Simulation summary

1. dolomite MgCaC₂O₆ [#148]: mBJ calculated E_gap 7.5 eV
2. As₂Se₃ (arsenic(III) selenide) [#62]: r2SCAN+D3(BJ) (remark: without LO-TO splitting) ω_max(Γ) 281 cm⁻¹
3. Cu₄PtAg [#216]: r2SCAN meta-GGA average DOS within approximately ±0.2 eV of the Fermi level 0.375 states/eV per atom, isotropically averaged Drude plasma energy 5.985 eV, ρ0λ averaged over transport directions 10.18 10⁻¹⁶ Ω m²
4. Ba₂SeH₂ [#164]: DFT (PBEsol) bulk elastic modulus 34 GPa
5. scheelite-type barium molybdate(VI) [#88], (001) in-plane biaxial strain of +0.75%: r2SCAN meta-GGA (remark: without LO-TO splitting) ω_max(Γ) 905 cm⁻¹ [experimental value: unstrained BaMoO4 (I41/a): highest zone-centre phonon 892 cm⁻¹ (spontaneous Raman)]
6. SnAl₂In [#225]: r2SCAN meta-GGA density 5.453 g/cc, mean nearest-neighbor separation 3.052 Å, unit cell dimension a 7.049 Å, mean Al-site bond distance (CN = 8) 3.052 Å
7. PtMo₃Nb₄ [#47], (001) in-plane biaxial strain of +4.5%: r2SCAN meta-GGA maximum distance from Pt to its first-shell neighbors 3.407 Å, (001) out-of-plane strain -4.436 %
8. CSi₃ [#187], (0001) in-plane biaxial strain of +0.75%: r2SCAN meta-GGA average DOS within approximately ±0.2 eV of the Fermi level 0.121 states/eV per atom, strain energy 1.285 meV atom⁻¹, average in-plane stress (σxx + σyy)/2 (tensile > 0) 1.951 GPa